Calculated properties

Hg2Se2TeZn (space group Cmc2_1); r2SCAN+rVV10; equilibrium crystal shape (ECS) flatness: 1.05; proportion of the equilibrium particle surface occupied by the dominant facet type: 26 %; area-averaged γ of the equilibrium crystal shape (ECS): 0.332 J m-2; formation energy of a 5 nm nanoparticle: -0.281 eV per atom
PbS2Sn (space group Pmc2_1), neutral sulfur vacancy; HSE06+D3; ΔM_tot per vacancy: 0.00 Bohr magnetons
BaMgO7P2 (space group P2_1/c); PBEsol ΔSCF, scaled to measurement; estimated lowest 4f→5d absorption energy of Ce³⁺: 4.51 eV
FeO (space group C2/m); DFT-HSE06; maximum on-site magnetic moment: 3.39 Bohr magnetons; saturation magnetic polarisation J_s: 0.00 T; magnetic energy difference ΔE = E_other − E_FM (lowest-energy other order): -54 meV per magnetic atom; vs experiment: FeO (Fm-3m): ordered moment 4.03 μB (for Fe, for the composition Fe₀.₉₉O, at 8 K, by neutron diffraction, on a powder)
chalcopyrite BeGeP2; r2SCAN+rVV10; K_0: 93 GPa
chalcopyrite ZnSnP2 (space group I-42d); r2SCAN+rVV10; mass per unit volume: 4.57 g/cm^3; energy above the lowest-energy combination of other phases: -32 meV/atom; atomisation energy per atom: 3.33 eV per atom; vs experiment: density 4.527 g/cm³ (chalcopyrite, X-ray)
BaGa3Ru (space group Pm-3m); DFT-r2SCAN; volume per atom: 22.6 Å3/atom
IInS4Sb2 (space group C2/m); HSE06+D3; theoretical E_gap: 1.20 eV
Cr4Ni15Ga (space group I4/m); DFT-r2SCAN; theoretical E_gap: 0.00 eV
HfO3Sn (space group R-3); r2SCAN+rVV10; formation enthalpy: -2.75 eV per atom
LaPdCd2 (space group Cmcm), (112) surface; DFT-r2SCAN; surface energy: 0.97 J m-2
BaMgPb (space group P4/nmm); r2SCAN+rVV10; mass per unit volume: 6.09 g/cm^3; atomisation energy per atom: 3.02 eV per atom; Fermi-level density of states: 0.081 per eV per atom
La6MoO12 (space group R-3); r2SCAN+rVV10; shear modulus: 54 GPa; E: 144 GPa
AgGaO7V2 (space group P-1); r2SCAN+U; shear modulus: 40 GPa; E: 105 GPa
VTc (space group Pm-3m), (210) surface; DFT-r2SCAN; surface energy: 3.51 J m-2
BaRh6B4 (space group P6/mmm); DFT-r2SCAN; K_0: 188 GPa
Fe31Ga (space group Fm-3m); DFT-r2SCAN; formation enthalpy: -0.02 eV per atom
Cd2PbSm (space group P4/mmm); r2SCAN+rVV10; elongation of the Wulff polyhedron: 1; equilibrium crystal shape (ECS) flatness: 1.166; proportion of the equilibrium particle surface occupied by the dominant facet type: 29 %; area-averaged γ of the equilibrium crystal shape (ECS): 1.01 J m-2; formation energy of a 5 nm nanoparticle: -0.250 eV per atom; sphericity of the Wulff shape: 0.96
Al7Ti3 (space group I4_1/amd); DFT-r2SCAN; shear modulus: 84 GPa; E: 204 GPa
γ-NOTa; r2SCANh; volume per atom: 13.4 Å3/atom; vs experiment: volume 13.51 Å³/atom (diffraction)
LiO8Se2Y (space group I-4); PBE0; theoretical E_g^dir: 6.67 eV; mass per unit volume: 4.56 g/cm^3
CsS4SiTm (space group P2_12_12_1); DFT-HSE06; volume per atom: 26.9 Å3/atom; vs experiment: volume 26.38 Å³/atom (diffraction)
AsTi (10-10) surface (space group P6_3/mmc), slab: large; DFT-r2SCAN; E_ad of H using r²SCAN: -0.61 eV
C3Ga2Ti5 (space group R-3m); DFT-r2SCAN; magnetization M: 0.00 μ_B/atom